Within DFT (PBEsol), MnFeNi [P3m1] (uniaxial [0001] strain of -2.25%) is found to have a mean lateral strain ε_lat of 0.433 %.
Within DFT (PBE), PdAg5Sn2 [Pmm2] (+3% biaxial strain parallel to (100)) is found to have a d_max from Pd to its first coordination shell of 3.125 Å and a strain component in the direction normal to (100) of -2.590 %.
Within PET-OMAD-S (machine-learned potential), In2B2N3P [Amm2] (remark: doubtful: it relaxed to a cell whose proportions differ from the given one's by over 8%; without LO-TO splitting) is found to have a highest Γ-point phonon frequency of 1205 1/cm.
Within PBE+U, CuMnO2F2 [P2_1/c] is found to have an enthalpy of formation of -1.74 eV per atom.
Within DFT (PBE), ordered Hf0.25Ti0.25Zr0.5O2 [I-42m] (uniaxial [001] strain of +0.75%) is found to have a mean atomic volume of 11.3 Å³ per atom.
Within HSE06 hybrid DFT, ordered SnS0.5Te0.25Se0.25 [Pm] (under 1.5 GPa) is found to have a theoretical lowest direct bandgap of 0.987 eV.
Within SevenNet-0 (machine-learned potential), RbTl2Bi [Fm-3m] (remark: without LO-TO splitting) is found to have a highest Γ-point phonon frequency of 75 1/cm.
Measurements on LaFeO3 (orthorhombic perovskite, Pnma) at ambient pressure find a saturation moment per atom of 0.0088 μB (single crystal, in a saturating field, weak ferromagnetic moment of canted antiferromagnet). LaFeO3 [R-3c] (under 4 GPa) was studied in SCAN, where its net magnetization equals 0.81 Bohr magnetons per atom.
InAl5N5Sb [P3m1] (+1% biaxial strain parallel to (0001)) was studied in DFT (PBEsol), where its strain component in the direction normal to (0001) equals -0.868 %.
Within optB88-vdW, Y6ScInN8 [P2/m] (+0.5% biaxial strain in the (001) plane) is found to have a mean atomic volume of 14.3 Å³ per atom.
Within DFT (PBEsol), CuGaO2 [P-6m2] is found to have an enthalpy of formation of -0.97 eV per atom.
Within r2SCAN meta-GGA, a 2D slab of BiTeI (remark: doubtful) is found to have an EA of 4.04 eV.
ordered Sc0.75Ga0.25N [P4/mmm] was studied in PET-OMat-S (machine-learned potential), where its mean atomic volume equals 11.2 Å³ per atom.
In experiments on unstrained BaMnO3 (P63cm), a = 9.847, c = 4.808 Å (diffraction). In experiments on unstrained BaMnO3 (β, hexagonal, P63/mmc), the density is 6.07 g/cm³ (pycnometry). BaMnO3 [P63cm] (-0.5% uniaxial strain along [0001]) was studied in DFT (PBEsol), where its cell length a equals 9.837 Å, its lattice parameter c equals 4.868 Å, its density equals 5.868 g/cm3, its mean nearest-neighbor separation equals 2.074 Å, its minimum first-shell distance around Ba equals 2.783 Å and its d_max from Ba to its first coordination shell equals 2.870 Å.
Li2YInO4 [I-4m2] was studied in r2SCAN meta-GGA, where its mean atomic volume equals 11.7 Å³ per atom.
Cu2PbNP [P4/mmm] was studied in PET-OMat-S (machine-learned potential), where its lowest zone-center optical phonon frequency (negative if imaginary) equals -139.7 1/cm.